DFT results

We ran DFT (PBEsol) on TaVCo6 in P-6m2 (at 8 GPa) and found that its density of states within about 0.2 eV of the Fermi energy is 0.884 states/eV per atom.

When SiGe in P6$_3$/mmc is calculated with DFT (PBEsol), the density of states within about 0.2 eV of the Fermi energy is 0.367 states/eV per atom and the ΔE relative to Pmma is 256.8 meV/atom.

We ran DFT (PBEsol) on TiSn3S4Te4 in R3m (-0.8% biaxial strain in the (0001) plane) and found that its (0001) out-of-plane strain is 0.678 %.

When SnPbTe$_2$ in Pmma (+0.5% isotropic strain within the (001) plane) is calculated with optB88-vdW (remark: doubtful), the density of states within about 0.2 eV of the Fermi energy is 0.063 states/eV per atom.

When rocksalt lanthanum phosphide (+1.5% isotropic strain within the (001) plane) is calculated with PET-OMAD-S (machine-learned potential), the volume per atom is 27.6 Å³ per atom. In experiments on unstrained LaP (Fm-3m), the volume is 27.34 Å³/atom (diffraction).

When TiS2 in P-3m1 (+1% biaxial strain in the (0001) plane) is calculated with DFT-LDA, the volume per atom is 17.7 Å³ per atom. As measured, unstrained TiS2 (P-3m1) has a volume of 18.96 Å³/atom (diffraction).

We ran DFT (PBEsol) on Hg$_2$Sc$_3$La$_3$C$_2$ in P$\bar{4}$m2 (lattice fixed to that of La$_3$Sc$_3$Tl$_2$C$_2$) and found that its density of states within about 0.2 eV of the Fermi energy is 0.793 states/eV per atom.

When an atomically thin sheet of gallium(II) sulfide (GaS) (uniaxially strained in-plane by +1.6%, normal to a shortest lattice vector) is calculated with DFT (PBE), the mean nearest-neighbour distance is 2.361 Å, the height difference Δz between the highest and lowest atoms is 4.624 Å, the shortest S–X distance (X in the first shell) is 2.361 Å, the largest S–ligand distance in the first coordination shell is 2.374 Å and the in-plane strain perpendicular to the loading direction is -0.333 %.

We ran r2SCAN+SOC on NbScTe$_4$ in P$\bar{6}$m2 and found that its density of states within about 0.2 eV of the Fermi energy is 0.900 states/eV per atom.

When L12 Ru$_3$Nb in Pm$\bar{3}$m (-0.8% isotropic strain within the (001) plane) is calculated with r2SCAN meta-GGA, the density of states within about 0.2 eV of the Fermi energy is 1.046 states/eV per atom, the mean Fermi speed is 5.145 10⁵ m/s, the E$_{strain}$ is 1.954 meV/atom and the mean biaxial stress (tension positive) is -2.950 GPa.

When Ge4SSe3 in Pm is calculated with GW (G₀W₀@PBE) (remark: doubtful: the step to a band edge, which was taken from another method's bands, may not hold here), the calculated band gap is 1.05 eV. Experiment gives GeS0.25Se0.75 (alloy, Pnma) a band gap of 1.27 eV (nanostructure, diffuse reflectance).

We ran r2SCAN+rVV10 on Nb5Te4 in I4/m (on the lattice of Nb5Se4) and found that its density of states within about 0.2 eV of the Fermi energy is 0.528 states/eV per atom.